First-principles data

compound & symmetry & case & experiment & functional & remark & result \\
\hline
zincblende aluminum arsenide & F$\bar{4}$3m & C$_{\mathrm{As}}$, 1×10²⁰ cm⁻³ of defects in the -1 charge state, neglecting phonon-carrier scattering & - & PBEsol (partly with r2SCAN force constants) + T-matrix and Boltzmann transport & the same calculation in r2SCAN missed its lab check on dopants that give free carriers; the defect's scattering is probably a little low & phonon thermal conductivity at 200 K 55.1 W/(m·K); phonon thermal conductivity at 400 K 29.8 W/(m·K); phonon thermal conductivity at 600 K 20.3 W/(m·K) \\
3C-silicon carbide & - & Ir$_{\mathrm{Si}}$, 1×10²⁰ cm⁻³ of defects in the +1 charge state, neglecting phonon-carrier scattering & - & PBEsol (partly with r2SCAN force constants) + T-matrix and Boltzmann transport & the same calculation in r2SCAN missed its lab check on dopants that give free carriers; the defect's scattering is probably a little low; from a small supercell, whose images affect the defect strongly & phonon thermal conductivity at 200 K 195 W/(m·K); phonon thermal conductivity at 400 K 136 W/(m·K); phonon thermal conductivity at 600 K 103 W/(m·K) \\
alpha-alumina & R$\bar{3}$c & Co$_{\mathrm{Al}}$, orientation-averaged, defect charge -1, spin moment 3 μ$_B$, concentration 1·10²⁰ cm⁻³, neglecting scattering by free electrons and holes & - & HSE06 (partly with r2SCAN force constants) + T-matrix and Boltzmann transport & the same calculation in r2SCAN missed its lab check on dopants that give free carriers; the defect's scattering is probably a little low; leaves out scattering by the defect's spin or reorientation & phonon thermal conductivity at 200 K 54.7 W/(m·K); phonon thermal conductivity at 400 K 22.7 W/(m·K); phonon thermal conductivity at 600 K 15.0 W/(m·K) \\
sphalerite zinc selenide & - & Sn$_{\mathrm{Zn}}$, 1×10²⁰ cm⁻³ of defects in the +2 charge state, neglecting phonon-carrier scattering & - & r2SCAN + T-matrix and Boltzmann transport & this method missed its lab check on dopants that give free carriers; the defect's scattering is probably a little low; the change in the bonds probably reaches beyond the atoms calculated & phonon thermal conductivity at 200 K 21.2 W/(m·K); phonon thermal conductivity at 400 K 10.9 W/(m·K); phonon thermal conductivity at 600 K 7.08 W/(m·K) \\
ZB indium phosphide & - & B$_{\mathrm{In}}$, uncharged defects, concentration 1×10^20 cm^-3 & - & PBEsol (partly with r2SCAN force constants) + T-matrix and Boltzmann transport & the same calculation in r2SCAN missed its lab check & phonon thermal conductivity at 200 K 30.8 W/(m·K); phonon thermal conductivity at 400 K 17.4 W/(m·K); phonon thermal conductivity at 600 K 11.9 W/(m·K) \\
monoclinic gallium oxide & - & Sb$_{\mathrm{Ga}}$, oct. Ga site, uncharged, defect conc. 1E20/cm³, direction-averaged & - & PBEsol (partly with r2SCAN force constants) + T-matrix and Boltzmann transport & the same calculation in r2SCAN missed its lab check & phonon thermal conductivity at 200 K 18.2 W/(m·K); phonon thermal conductivity at 400 K 9.63 W/(m·K); phonon thermal conductivity at 600 K 6.69 W/(m·K) \\
zincblende gallium arsenide & - & Fe$_{\mathrm{i}}$, charge state +1, 3 unpaired electrons, free-carrier scattering neglected, defect concentration 1 × 10²⁰ cm⁻³ & - & PBEsol (partly with r2SCAN force constants) + T-matrix and Boltzmann transport & the same calculation in r2SCAN missed its lab check on dopants that give free carriers; the defect's scattering is probably a little low; leaves out scattering by the defect's spin or reorientation; rough, as an atom is too loosely held to be harmonic; sensitive to a small gap between the defect's levels & phonon thermal conductivity at 200 K 23.3 W/(m·K); phonon thermal conductivity at 400 K 14.1 W/(m·K); phonon thermal conductivity at 600 K 10.1 W/(m·K) \\
zincblende indium arsenide & - & - & thermal conductivity = 30 W/(m K) (300 K) & PBEsol (partly with r2SCAN force constants) + Boltzmann transport (3- and 4-phonon and isotope scattering) & the host's gap nearly or wholly closes in this functional; only informally compared with measurements & phonon thermal conductivity at 200 K 35.9 W/(m·K); phonon thermal conductivity at room temperature 20.8 W/(m·K); phonon thermal conductivity at 400 K 14.1 W/(m·K); phonon thermal conductivity at 600 K 8.20 W/(m·K) \\
zincblende Ge$_{0.5}$Si$_{0.5}$ & - & C$_{\mathrm{Ge}}$, ordered host, 1×10²⁰ defects per cm³ in charge state 0 & - & HSE06 (partly with r2SCAN force constants) + T-matrix and Boltzmann transport & the same calculation in r2SCAN missed its lab check; the real, disordered material conducts heat much less well & phonon thermal conductivity at 200 K 110 W/(m·K); phonon thermal conductivity at 400 K 60.5 W/(m·K); phonon thermal conductivity at 600 K 43.3 W/(m·K) \\
rocksalt magnesium oxide & - & - & thermal conductivity = 37.7 W/(m K) (298 K) & PBEsol (partly with r2SCAN force constants) + Boltzmann transport (3- and 4-phonon and isotope scattering) & not checked against measurements & phonon thermal conductivity at 200 K 88.1 W/(m·K); phonon thermal conductivity at room temperature 54.2 W/(m·K); phonon thermal conductivity at 400 K 38.7 W/(m·K); phonon thermal conductivity at 600 K 23.8 W/(m·K) \\
diamond-cubic germanium & Fd$\bar{3}$m & As$_{\mathrm{i}}$, 1×10²⁰ cm⁻³ of defects in the -1 charge state, neglecting phonon-carrier scattering & - & PBEsol (partly with r2SCAN force constants) + T-matrix and Boltzmann transport & the same calculation in r2SCAN missed its lab check on dopants that give free carriers; from a small supercell, whose images affect the defect strongly; the host's gap nearly or wholly closes in this functional & phonon thermal conductivity at 200 K 32.4 W/(m·K); phonon thermal conductivity at 400 K 19.2 W/(m·K); phonon thermal conductivity at 600 K 13.6 W/(m·K) \\
zincite (zinc oxide) & - & P$_{\mathrm{O}}$, charge state -1, free-carrier scattering neglected, defect concentration 1 × 10²⁰ cm⁻³, directionally averaged & - & HSE06 (partly with r2SCAN force constants) + T-matrix and Boltzmann transport & the same calculation in r2SCAN missed its lab check on dopants that give free carriers; the defect's scattering is probably a little low; the change in the bonds probably reaches beyond the atoms calculated & phonon thermal conductivity at 200 K 56.7 W/(m·K); phonon thermal conductivity at 400 K 27.8 W/(m·K); phonon thermal conductivity at 600 K 18.1 W/(m·K) \\
C & Fd-3m & F on C's site, charge +2, 1 unpaired electron, no free-carrier scattering, 1e20 defects/cm³ & - & PBEsol (partly with r2SCAN force constants) + T-matrix and Boltzmann transport & the same calculation in r2SCAN missed its lab check on dopants that give free carriers; leaves out scattering by the defect's spin or reorientation; from a small supercell, whose images affect the defect strongly; rough, as a distortion around the defect is nearly unstable; rough, as it relaxed to another structure than r2SCAN's; that move may be an artifact of one k-point & phonon thermal conductivity at 200 K 1100 W/(m·K); phonon thermal conductivity at 400 K 521 W/(m·K); phonon thermal conductivity at 600 K 431 W/(m·K) \\
ZnInGaO$_4$ (indium gallium zinc oxide) & R3m & Sn$_{\mathrm{In}}$, ordered structure, charge state +1, phonon-carrier scattering neglected, defect concentration 1×10²⁰ cm⁻³, directionally averaged & - & PBEsol (partly with r2SCAN force constants) + T-matrix and Boltzmann transport & the same calculation in r2SCAN missed its lab check on dopants that give free carriers; the defect's scattering is probably a little low; the real, disordered material conducts heat much less well & phonon thermal conductivity at 200 K 39.1 W/(m·K); phonon thermal conductivity at 400 K 15.9 W/(m·K); phonon thermal conductivity at 600 K 9.87 W/(m·K) \\
wurtzite gallium nitride & P6$_3$mc & Cu$_{\mathrm{i}}$, charge state +1, free-carrier scattering neglected, defect concentration 1 × 10²⁰ cm⁻³, directionally averaged & - & r2SCAN + T-matrix and Boltzmann transport & this method missed its lab check on dopants that give free carriers; the defect's scattering is probably a little low & phonon thermal conductivity at 200 K 158 W/(m·K); phonon thermal conductivity at 400 K 85.4 W/(m·K); phonon thermal conductivity at 600 K 61.8 W/(m·K) \\
bixbyite indium oxide & - & Mg$_{\mathrm{In}}$, In site with C2 symmetry, charge state +1, free-carrier scattering neglected, defect concentration 1 × 10²⁰ cm⁻³ & - & r2SCAN + T-matrix and Boltzmann transport & this method missed its lab check on dopants that give free carriers; the defect's scattering is probably a little low & phonon thermal conductivity at 200 K 18.1 W/(m·K); phonon thermal conductivity at 400 K 8.63 W/(m·K); phonon thermal conductivity at 600 K 5.91 W/(m·K) \\
3C-gallium phosphide & - & Si$_{\mathrm{i}}$, 1×10²⁰ cm⁻³ of defects in the +2 charge state, neglecting phonon-carrier scattering & - & r2SCAN + T-matrix and Boltzmann transport & this method missed its lab check on dopants that give free carriers; the defect's scattering is probably a little low & phonon thermal conductivity at 200 K 80.4 W/(m·K); phonon thermal conductivity at 400 K 42.2 W/(m·K); phonon thermal conductivity at 600 K 29.0 W/(m·K) \\
BN & F-43m & vacancy on N's site, charge +1, no free-carrier scattering, 1e20 defects/cm³ & - & HSE06 (partly with r2SCAN force constants) + T-matrix and Boltzmann transport & the same calculation in r2SCAN missed its lab check on dopants that give free carriers; the defect's scattering is probably a little low; from a small supercell, whose images affect the defect strongly; a lower structure may have been missed; this charge state may not be the stable one & phonon thermal conductivity at 200 K 848 W/(m·K); phonon thermal conductivity at 400 K 338 W/(m·K); phonon thermal conductivity at 600 K 271 W/(m·K) \\
diamond cubic silicon & - & Tl$_{\mathrm{Si}}$, 1×10²⁰ cm⁻³ of defects in the -1 charge state, neglecting phonon-carrier scattering & - & r2SCAN + T-matrix and Boltzmann transport & this method missed its lab check on dopants that give free carriers & phonon thermal conductivity at 200 K 74.8 W/(m·K); phonon thermal conductivity at 400 K 48.5 W/(m·K); phonon thermal conductivity at 600 K 36.3 W/(m·K) \\
wurtzite aluminum nitride & P6$_3$mc & C$_{\mathrm{Al}}$, neutral, off-center C, 1 unpaired electron, defect concentration 1×10²⁰ cm⁻³, directionally averaged & - & r2SCAN + T-matrix and Boltzmann transport & this method missed its lab check; leaves out scattering by the defect's spin or reorientation & phonon thermal conductivity at 200 K 320 W/(m·K); phonon thermal conductivity at 400 K 145 W/(m·K); phonon thermal conductivity at 600 K 97.2 W/(m·K) \\
AlSb (aluminum antimonide) & F$\bar{4}$3m & B$_{\mathrm{Sb}}$, 1×10²⁰ cm⁻³ of defects in the -2 charge state, neglecting phonon-carrier scattering & - & r2SCAN + T-matrix and Boltzmann transport & this method missed its lab check on dopants that give free carriers; the defect's scattering is probably a little low & phonon thermal conductivity at 200 K 35.6 W/(m·K); phonon thermal conductivity at 400 K 20.7 W/(m·K); phonon thermal conductivity at 600 K 14.8 W/(m·K) \\
rutile tin dioxide & P4$_2$/mnm & W$_{\mathrm{Sn}}$, charge state +2, free-carrier scattering neglected, defect concentration 1 × 10²⁰ cm⁻³, directionally averaged & - & HSE06 (partly with r2SCAN force constants) + T-matrix and Boltzmann transport & the same calculation in r2SCAN missed its lab check on dopants that give free carriers; the defect's scattering is probably a little low; the change in the bonds probably reaches beyond the atoms calculated & phonon thermal conductivity at 200 K 47.7 W/(m·K); phonon thermal conductivity at 400 K 25.1 W/(m·K); phonon thermal conductivity at 600 K 17.2 W/(m·K) \\
monoclinic zirconia & P2$_1$/c & Zn$_{\mathrm{Zr}}$, charge state -2, free-carrier scattering neglected, defect concentration 1 × 10²⁰ cm⁻³, directionally averaged & - & HSE06 (partly with r2SCAN force constants) + T-matrix and Boltzmann transport & the same calculation in r2SCAN missed its lab check on dopants that give free carriers; the defect's scattering is probably a little low; the host's anharmonic force constants fit less well than usual & phonon thermal conductivity at 200 K 12.6 W/(m·K); phonon thermal conductivity at 400 K 6.92 W/(m·K); phonon thermal conductivity at 600 K 5.04 W/(m·K) \\